DFT (r2SCAN) predicts that Nb5Hf (C2/m) (-0.5% uniaxial strain along [100]) has a maximum first-shell Hf–neighbour separation r_max of 3.364 angstrom.
SevenNet-l3i5 (machine-learned potential) predicts that La₃PS₂ (Immm) (same cell size and shape as Y₃PS₂) has a min. optical phonon freq. at Γ (imag. as negative) of 83.71 cm⁻¹.
DFT (r2SCAN) predicts that molybdenum dinitride (MoN₂) (P-6m2) (under 5 GPa) has an a of 2.892 angstrom, a lattice constant c of 3.871 angstrom, a crystal density of 7.340 g/cm³, an average nearest-neighbor distance of 1.619 angstrom, a distance from nitrogen to the closest atom in its first coordination shell of 1.389 angstrom and a maximum first-shell N–neighbour separation r_max of 1.389 angstrom.
DFT (r2SCAN) gives VNi (P4/nmm) a mean atomic volume of 11.8 Å³ per atom.
OFR2 predicts that magnesium metagermanate ilmenite (ε_biax = +3% in the (10-10) plane, all other strains zero) has an E_strained − E_unstrained of 20.42 meV per atom and an average of the two in-plane principal stresses (tension taken as positive) of 10.94 GPa.
PET-MAD-S 1.6 (machine-learned potential) gives sodium lutetium sulfide (NaLuS₂) (R-3m) (-1.5% biaxial strain parallel to (0001)) an E_strained − E_unstrained of 4.030 meV per atom and an average of the two in-plane principal stresses (tension taken as positive) of -2.036 GPa.
PET-OMAD-S (machine-learned potential) predicts that ordered ZnS₀.₅Te₀.₅ (R3m) has a mean atomic volume of 23.5 Å³ per atom.
DFT (r2SCAN) predicts that Ba₂SrPbSe₄ (P2/m) (+1.5% biaxial strain parallel to (001)) has a maximum first-shell Ba–neighbour separation r_max of 3.299 angstrom and a strain along the (001) plane normal of -1.451 %.
SCAN0 gives Ca₂AuAs (R3m) (same cell size and shape as Ba₂AuAs) a theoretical bandgap of 2.25 eV.
DFT (r2SCAN) predicts that PdNiSi₂ (Pmc2₁) has a mean atomic volume of 13.3 Å³ per atom.
DFT (PBEsol) predicts that w-boron nitride (P6₃mc) has a Voigt–Reuss–Hill shear modulus of 389.4 GPa, a VRH Young's modulus of 875.0 GPa, an elastic constant C11 of 952.6 GPa, an elastic constant C12 of 140.8 GPa, an elastic constant C13 of 62.39 GPa and an elastic constant C33 of 1052 GPa. Experiment gives BN (hexagonal, P63/mmc) a Young's modulus of 85.495 GPa (ceramic, 298 K, hot-pressed, parallel to pressing). Experiment gives BN (zincblende, F-43m) a shear modulus of 410 GPa (ceramic, resonance ultrasound spectroscopy with micromechanics correction).
OFR2 gives CdAu₅Al (P4/mmm) a DOS near EF (about ±0.2 eV) of 0.293 states/eV per atom.
PET-OMat-S (machine-learned potential) gives ordered MnS₀.₂₅Te₀.₇₅ (R3m) (remark: not the ground state; without LO-TO splitting) a highest-frequency Γ mode without LO–TO splitting of 273 cm⁻¹.
r2SCAN+D3(BJ) predicts that ordered MoSe₁.₅Te₀.₅ (P-6m2) has a harmonic average of the effective mass of holes over crystal directions of 0.839 m_e, a Voigt–Reuss–Hill shear modulus of 34.92 GPa, a VRH Young's modulus of 84.61 GPa, an elastic constant C11 of 172.2 GPa and an elastic constant C12 of 41.36 GPa.
HISS predicts that kesterite Ag₂ZnSiS₄ (same cell size and shape as Ag₂ZnGeS₄) has a theoretical minimum direct band gap of 3.504 eV. Measurements on unstrained Ag2ZnSiS4 (Pc) find an optical gap of 3.28 eV.
SCAN predicts that CuAl₇ (C2/m) has a DOS near EF (about ±0.2 eV) of 0.355 states/eV per atom.